First-principles data

compound & space group & experiment & functional & result \\
\hline
C10H16N2S4 & P-1 & - & r²SCAN+rVV10 shifted to the HSE06 gap & onset of direct absorption at 1 per μm 4.08 eV; computed onset above band gap 0.06 eV; onset of direct absorption at 10 per μm 4.52 eV; direct absorption at 589 nm 0.00 per μm; efficiency of an ideal solar cell 0.5 μm thick by direct absorption 0.0 % \\
CoF₂ & Pnma & CoF2 (P42/mnm): bulk modulus = 108.7 GPa & r²SCAN+U & gap slope with pressure -11.2 meV/GPa; computed gap slope with log volume 0.28 eV; computed least direct gap slope with log volume -0.03 eV; log moment slope with log volume 0.00; hydrostatic bulk modulus 25.3 GPa \\
CHAgO₂ & Pccn & - & hybrid DFT (HSE06) & computed least direct gap 4.35 eV; computed band gap with spin-orbit coupling 4.23 eV \\
FrK₂Ag₃As₂ & R3̄m & - & r²SCAN+rVV10 & mean Bader basin volume (Fr) 40.9 Å³; mean Bader basin volume (K) 21.4 Å³; mean Bader basin volume (Ag) 25.4 Å³; mean Bader basin volume (As) 34.5 Å³ \\
La₂Cu₃SnGe₄ & P4̄m2 & - & DFT (r2SCAN) & permittivity at 633 nm (ε1) -2.3; permittivity at 633 nm (ε2) 25 \\
Zr₆CoCu & I4/mmm & - & r²SCAN + SOC & orbital moments (spins along c, Co) 0.056 μB; orbital moments (spins along a, Co) 0.057 μB \\
Mo₅Ge₃C & P6₃/mcm & - & DFT (r2SCAN) & states at the Fermi level 0.65 per eV per atom \\
MgVBO₄ & Cmcm & - & r²SCAN+U shifted to the HSE06 gap & refractive index at 589 nm (along a) 1.86; refractive index at 589 nm (along b) 2.06; refractive index at 589 nm (along c) 1.91 \\